* tetragonal CuAg2SbS4 (#121): r2SCAN+rVV10 volume per atom 22.0 A^3/atom
* monoclinic Al3YN4 (#8): r²SCAN volume per atom 12.2 A^3/atom
* ZnAlPSe (Pmn21): r2SCAN+rVV10 volume per atom 21.3 A^3/atom
* tetragonal Tl2AuLa (#139): r2SCAN+rVV10 volume per atom 26.1 A^3/atom
* cubic Ir3TaTi4 (#229): r²SCAN volume per atom 15.2 A^3/atom
* Y15Au16Sb (Fm-3m): r²SCAN volume per atom 23.0 A^3/atom
* monoclinic In2Cu2TeS3 (#5): HSE06 volume per atom 23.6 A^3/atom
* eulytine (bismuth orthosilicate): r²SCAN volume per atom 14.4 A^3/atom [expt.: volume 14.28 Å³/atom (diffraction)]
* triclinic AsTeSe2 (#1): vdW-DF3-opt2 volume per atom 29.2 A^3/atom
* cubic Ti3Cr2Ca3O12 (#230): r2SCAN+U volume per atom 12.1 A^3/atom
* tetragonal InCu2Y2 (#127): r²SCAN volume per atom 21.1 A^3/atom
* rhombohedral RuSr3NaO6 (#167): r²SCAN volume per atom 14.0 A^3/atom [expt.: volume 13.94 Å³/atom (diffraction)]
* orthorhombic PtMg2Y (#63): r²SCAN volume per atom 21.8 A^3/atom
* hexagonal Be3SrO4 (#190): r2SCAN+rVV10 volume per atom 10.1 A^3/atom [expt.: volume 10.21 Å³/atom (diffraction)]
* orthorhombic AlZn3Y4 (#47): r²SCAN volume per atom 22.9 A^3/atom
* triclinic In6Bi17SbO36 (#1): r2SCANh volume per atom 16.5 A^3/atom